Computed values

At the PBEsol level, AgGaMg2SeTe3 in Cm (Cm-type order, 67% pairs of dissimilar atoms) shows a volume of 30 Å³ per atom. According to MACE-MPA-0 (machine-learned potential), AgMg6Ni2 in P-3m1 has a volume of 18 Å³ per atom. According to PBEsol, NO2PbTa in Imma has a volume of 13 Å³ per atom. At the PBEsol level, Hf3CdHg2Ga6 in C2/m shows a volume of 18 Å³ per atom. According to r2SCAN+rVV10, ordered Hf0.5Ti0.5Cr2 in Pmma (-3% strain applied along the [100] axis) has a volume of 14 Å³ per atom. At the PBEsol level, LuF3 (lutetium fluoride) in Pmmn shows a volume of 11 Å³ per atom. At the r2SCAN level, CsRbNaYCl6 in F-43m (-0.8% biaxial strain in the (001) plane) shows a volume of 30 Å³ per atom. According to PBEsol, Ge2NaS4Y in P2/m has a volume of 21 Å³ per atom. At the r2SCAN level, HfMgO5Ti in Cmc21 (+1.6% equibiaxial strain in (001)) shows a volume of 12 Å³ per atom. At the HSE06 level, Al2Ga3Zr3 in Pmmm shows a volume of 18 Å³ per atom. At the r2SCAN level, delta-tungsten carbide (-2.4% strain applied along the [1-100] axis) shows a volume of 10 Å³ per atom. In the lab, unstrained WC (P-6m2) shows a volume of 10.32 Å³/atom (diffraction). At the TM level, Ag6SbTa in P4/mmm shows a volume of 18 Å³ per atom.